DFT results

La₂Rh₇ (R3̄m, No. 166) | DFT (r2SCAN) | average volume per atom: 17.8 Å^3/atom; vs expt.: La2Rh7 (P63/mmc): volume 17.63 Å³/atom (diffraction)